Formula, Space group, Functional, Computed maximum gap around the Fermi energy [eV], Computed highest occupied to lowest unoccupied eigenvalue gap [eV], experiment
zinc molybdate (ZnMoO4), #14, CAM-B3LYP, 9.177, 9.177, "ZnMoO4 (P2/c): band gap = 3.17 eV (powder, diffuse reflectance)"